Dion–Jacobson CsBa2Nb3O10, neutral vacant Ba site, 32-atom simulation cell by SOGGA11 (remark: doubtful: the moment doesn't fit the electron count, so bands are partly filled on this k-mesh) => calculated largest eigenvalue gap in the neighborhood of the Fermi level 1.442 eV, calculated HOMO-LUMO gap 0.000 eV [experimental value: undoped CsBa2Nb3O10 (P4/mmm): band gap = 3.25 eV (powder, diffuse reflectance)]
(101) Y6In3O2 surface in I4/mmm, 4.6 Å thick film by MS1 => mean density of states in a window of roughly ±0.2 eV centred on E_F 0.541 states/eV per atom